First-principles data

Cs₂PdI₂Cl₂ in Cmmm; HSE; theoretical smallest direct band-gap energy Eg,dir 2.16 eV; theoretical band gap including spin-orbit coupling 1.99 eV; theoretical smallest direct gap including spin–orbit coupling (SOC) 1.99 eV
BiBO₃ (bismuth orthoborate) in P2₁/c; r²SCAN; bulk modulus B 62 GPa
Mn₃Am₂Sb₄S₁₂ in C2/m; r²SCAN; 3d orbital population per Mn atom (occupied states) 5.3; normalized first moment of the occupied Mn 3d projected density of states about EF -3.18 eV; 6d orbital population per Am atom (occupied states) 1.8; 5f orbital population per Am atom (occupied states) 6.5; normalized first moment of the occupied Am 5f projected density of states about EF -0.55 eV; 5s orbital population per Sb atom (occupied states) 1.9
MnN (manganese mononitride) in F4̄3m; r²SCAN; maximum local spin magnetic moment μ_spin within a sphere 2.84 Bohr magnetons [experiment: MnN (theta-MnN, tetragonally distorted NaCl type, I4/mmm): ordered moment = 3.3 μB (for Mn, 300 K, neutron powder diffraction)]
LaNiC in P42/mmc; r²SCAN; optical dielectric constant (real part, 633 nm) 3.6; Im(ε) at 633 nm 12
Nb₂AuSn in P4/mmm; r²SCAN; 5p orbital population per Sn atom (occupied states) 2.9; normalized first moment of the occupied Sn 5p projected density of states about EF -4.04 eV
MnCo₃Sb₁₂ in R3̄; r²SCAN; avg. Bader charge (Mn) 0.47 e; avg. Bader charge (Co) -0.22 e; avg. Bader charge (Sb) 0.02 e
CaPdGaGe₂ in I4̄m2; r²SCAN; 4s orbital population per Ge atom (occupied states) 1.3; normalized first moment of the occupied Ge 4s projected density of states about EF -9.41 eV; 4p orbital population per Ge atom (occupied states) 3.1; normalized first moment of the occupied Ge 4p projected density of states about EF -3.71 eV
MnZrO₃ in R3̄; r²SCAN+U; mean combined spin moment of each Mn atom and the polarization it induces 5 Bohr magnetons
K₃BS₃O₁₂ in Ibca; r²SCAN; electron mass parallel to the a-axis 0.59 m_e; electron effective mass along b 0.62 m_e; electron mass parallel to the c-axis 0.65 m_e
Ag₂ZnSnTe₄ in I4̄2m; r²SCAN+rVV10; λ at the reflectance dip 700 nm; R at the reflectance dip 28 %
La₃P in Pnma; r²SCAN+rVV10; optical dielectric constant (real part, 633 nm) -8.6; Im(ε) at 633 nm 18
Ag₃Sn in Fm3̄m; r²SCAN; absorption cross section per unit volume of a small sphere in water from 400 to 700 nm 12 μm²/μm³; absorption cross section per unit volume of a small sphere in water from 700 to 1350 nm 5.7 μm²/μm³
Nb₃CrMn₂ in P4/mmm; r²SCAN; D(EF) 0.40 per eV per atom
BaPt₆Al₁₂ in R3̄m; r²SCAN; absorption cross section per unit volume of a small sphere in water from 400 to 700 nm 12 μm²/μm³; absorption cross section per unit volume of a small sphere in water from 700 to 1350 nm 3.7 μm²/μm³
NiCO₃ (nickel carbonate) in R3̄c; r²SCAN+U; nickel electric field gradient (Vzz) -0.34 ×10²¹ V/m²; asymmetry parameter η of the Ni EFG tensor 0.00; magnitude of the Ni quadrupole coupling constant 1.32 MHz; highest-frequency Ni NQR line 0.658 MHz; carbon electric field gradient (Vzz) 2.91 ×10²¹ V/m²; asymmetry parameter η of the C EFG tensor 0.00
LaSe₂S in Cmcm; r²SCAN+rVV10; L* (CIELAB colour) 83; CIELAB a* 0.00; CIELAB yellow-blue coordinate b* 15; C*ab 15
Ga₃Sn(BO₃)₄ in R32; r²SCAN shifted to the HSE06 gap; theoretical offset of the absorption onset above the band gap 0.48 eV; photon energy hν at the 10 per micron onset of direct absorption 1.34 eV; direct absorption coefficient at 589 nm 0.00 per μm; theoretical maximum power conversion efficiency of a 0.5 μm thick solar cell from direct absorption 8.5 %
Pd₆AuIn in C2/m; r²SCAN; elastic modulus c46 0.1 GPa
Zr₂TiNbN in P4/mmm; r²SCAN; distance between the nearest titanium and nitrogen atoms 2.01 Å; distance between the nearest zirconium and nitrogen atoms 2.29 Å; distance between the nearest zirconium and niobium atoms 3.05 Å
Pr₃Ni₄Ge₄ in Immm; r²SCAN; elastic modulus c11 187 GPa; elastic modulus c12 68.8 GPa; elastic modulus c13 89.5 GPa; elastic modulus c22 150 GPa; elastic modulus c23 77.4 GPa; elastic modulus c33 179 GPa
BaAg₂ZnGa in Imm2; r²SCAN; imaginary dielectric function ε2 (interband only) at 3 eV 4.8; imaginary dielectric function ε2 (interband only) at 5 eV 4.7
KPdAlF₆ in P312; r²SCAN; net spin moment 0.00 μB/atom
Ca₁₂Cu₆In in Im3̄; r²SCAN; optical dielectric constant (real part, 633 nm) -7.5; Im(ε) at 633 nm 12
ZrCuAgZn in F4̄3m; r²SCAN; unscreened plasma energy of the conduction electrons 4.05 eV; lowest bulk plasmon energy 12.83 eV; −ε1/ε2 at 633 nm 0.09; solar absorptance of an opaque sample 47 %; T_lum (film thickness 10 nm) 35 %; mean ε2 over 800–2500 nm (interband only, no Drude term) 29
PdS (palladium sulfide) in P4₂/mmc; r²SCAN; formation energy per atom -0.46 eV per atom [experiment: PdS (P42/m): formation enthalpy = -75 kJ/mol, or -0.389 eV/atom]
Sc₃C₂ in R3̄c; r²SCAN; net spin moment 0.15 μB/atom
K₂AgNpO₆ in I4/mmm; r²SCAN (remark: Its Ag is formally divalent, but has no moment here. Opposed spins weren't tried, and may lie lower and have a far wider gap, so this state and its values may be false); E_hull 58 meV per atom; cohesive energy (E_coh) 4.48 eV per atom; density 5.70 g/cc; formation energy E_f calculated with spin–orbit coupling (SOC) -1.923 eV per atom
C8H14Cl4CuN4S2 in P-1; r²SCAN+rVV10; 300 K effective density of valence-band states NV 5.9e+20 per cm³; ΔE to next VB (same spin) 0.00 eV; energy distance to the opposite-spin VBM 0.01 eV
Co3Sb(PO4)4 in Pm; r²SCAN+U; B/G ratio 1.22; longitudinal speed of sound 5.40 km/s; transverse sound velocity 3.38 km/s; mean sound velocity vm 3.72 km/s; T_Debye 491 K; glass limit of κ_lat 1.3 W/m·K
MnCrBr₆ in C2/m; r²SCAN+U+rVV10; 3d orbital population per Mn atom (occupied states) 5.2; normalized first moment of the occupied Mn 3d projected density of states about EF -3.95 eV; 3d orbital population per Cr atom (occupied states) 4.6; normalized first moment of the occupied Cr 3d projected density of states about EF -2.62 eV; 4p orbital population per Br atom (occupied states) 5.4; normalized first moment of the occupied Br 4p projected density of states about EF -2.25 eV
antiperovskite rubidium auride oxide; r²SCAN+rVV10; cell volume per atom 32.4 Å³/atom [experiment: volume = 33.29 Å³/atom (diffraction)]